| compound | space group | case | method | result | experimental value |
|---|---|---|---|---|---|
| Tl2ZrO3 | P2_1/m | - | vdW-DF-cx | volume 17.7 Å³ per atom | - |
| Ti4VGe3 | P-31m | (0001) surface | DFT-r2SCAN | surface energy 1.81 J/m² | - |
| AgHf14ZrO32 | P1 | - | DFT-r2SCAN | shear modulus 96 GPa; Young's modulus 247 GPa | - |
| Be15WS16 | I-43m | - | DFT-r2SCAN | density 2.90 g/cm³; energy above competing phases 151 meV/atom; cohesive energy 4.54 eV/atom | - |
| TiNb2Si6 | C222 | - | DFT-r2SCAN | energy of formation -0.54 eV per atom | - |
| TaBSe | R-3m | - | r2SCAN+rVV10, at 300 K with vibrations | volume at 300 K with vibrations by r2SCAN 15.17 Å³ per atom | - |
| Nd(OH)2Br | P21/m | - | DFT-r2SCAN | depth of the self-trapped hole's level 1.48 eV; hole self-trapping energy 0.367 eV | - |
| LaMgRh | Pnma | neutral vacancy on the lanthanum sublattice | DFT-r2SCAN | change of the net moment by a vacancy 0.00 μB | - |
| LaPd2Sb2 | P4/nmm | (102) face | DFT-r2SCAN | work function 3.97 eV | - |
| Ga2TeSe2 | I4_1md | - | DFT-r2SCAN | volume 29.2 Å³ per atom | volume 28.26 Å³/atom (diffraction) |
| Cr3Pt12Al | P4/mmm | - | DFT-r2SCAN | density 17.73 g/cm³; energy above competing phases 6 meV/atom; cohesive energy 5.57 eV/atom; states at Fermi level 1.24 per eV per atom | - |
| KZnScTe3 | Cmcm | - | DFT-HSE06 | volume 31.8 Å³ per atom | - |